DFT results

Calculations on ordered Mg₀.₅Cd₀.₅Te [R3m] with DFT (PBE) yield an average volume per atom of 35 Å³/atom. With DFT (PBE), we obtain for reidite-type hafnium silicate an average volume per atom of 10 Å³/atom. When HfSiO4 (I41/amd) is measured, the volume is 10.73 Å³/atom (diffraction). With PET-OMAD-S (machine-learned potential), we obtain for ordered HgSe₀.₂₅S₀.₇₅ [P4̄3m] an average volume per atom of 26 Å³/atom. With rVV10, we obtain for CdCl₂ (cadmium chloride) [R3̄m] an average volume per atom of 25 Å³/atom. Measurements on it find a volume of 24.94 Å³/atom (diffraction). Calculations on zinc-blende GaAs [F-43m] with DFT (PBE) yield an average volume per atom of 24 Å³/atom. Experimentally, it has a volume of 22.59 Å³/atom (diffraction). With PET-MAD-S 1.6 (machine-learned potential), we obtain for La₂PdPt₃Ga₃Al₃ [P3m1] an average volume per atom of 18 Å³/atom. Calculations on body-centered tetragonal tin [I4/mmm] with revPBE yield an average volume per atom of 29 Å³/atom. As measured, it has a volume of 29.51 Å³/atom (diffraction). Calculations on Al₃InGa₂As₆ [P1] with PET-OMat-S (machine-learned potential) yield an average volume per atom of 25 Å³/atom.